Simulation summary

With r2SCAN, we obtain for Sr$_{2}$BiTaO$_{6}$ (space group P4/mmm) a ρ$_{calc}$ of 7.183 g/cm^3, an average nearest-neighbour interatomic distance of 2.231 Å, an a-axis length of 4.242 Å, a unit-cell edge length c of 8.494 Å and an average distance from the Bi site to its 6 nearest neighbors of 2.190 Å. Calculations on TaNb$_{2}$N$_{3}$ (space group Cm) with PBE yield a Hill shear modulus of 238.8 GPa, a Hill-averaged Young's modulus of 573.9 GPa, a ν (Hill average) of 0.202, an aggregate compressional wave velocity V$_{P}$ of 7.862 km/s and an aggregate shear-wave velocity V$_{S}$ of 4.807 km/s. Calculations on MgHgZnTe3 (space group Imm2) with GLLB-SC yield a computed band gap E$_{g}$ of 1.5 eV. Calculations on hexagonal ZnS (started as wurtzite) with PBE (remark: doubtful: it includes the strain energy of another functional's geometry) yield a total-energy difference E − E_R3m of 0.96 meV atom⁻¹. Calculations on InGa$_{3}$As$_{2}$Sb$_{2}$ (space group Amm2) (+1.5% biaxial strain in the (010) plane) with PET-OMat-S (machine-learned potential) yield an energy relative to the unstrained structure of 3.999 meV atom⁻¹ and an average in-plane normal stress (+ tensile, − compressive) of 1.457 GPa. Calculations on VSi$_{2}$ (space group I4/mmm) with vdW-DF-cx yield a V/N of 13 A^3/atom. Measurements on VSi2 (P6422) find a volume of 12.82 Å³/atom (diffraction). With PBE+D3(BJ), we obtain for InGa3TeSe3 (space group P3m1) (-1.5% biaxial strain in the (0001) plane) a wavenumber of the lowest-lying optical phonon at the Brillouin zone centre (negative if imaginary) of 18.47 cm-1. With PET-MAD-S 1.6 (machine-learned potential), we obtain for MoRh9 (space group P-6m2) (remark: without LO-TO splitting) a top zone-centre optical mode of 245 cm-1. With HSE06, we obtain for In$_{2}$Ca$_{2}$AsSb (space group P4mm) (remark: doubtful: the step to a band edge, which was taken from another method's bands, may not hold here) a computed E$_{g}$^dir of 0.263 eV. Calculations on ZrSe2 (space group Fm-3m) with PBEsol (remark: doubtful) yield a D(E) averaged from about 0.2 eV below to about 0.2 eV above E$_{F}$ of 0.498 states/eV per atom. With HSE06@PBE, we obtain for brownmillerite-type Sr$_{2}$In$_{2}$O$_{5}$ (+0.8% uniaxial strain along [100]) a computed E$_{g}$^dir of 2.263 eV. Calculations on RuCo3 (space group R-3m) (-3% biaxial strain in the (0001) plane, other dimensions held) with optB88-vdW yield a D(E) averaged from about 0.2 eV below to about 0.2 eV above E$_{F}$ of 1.352 states/eV per atom, a Fermi-surface average of v$_{F}$ of 3.200 10⁵ m/s, a spin polarisation in the vicinity of the Fermi level of -21.29 % and a largest local magnetic moment (spin contribution) of 1.457 μB.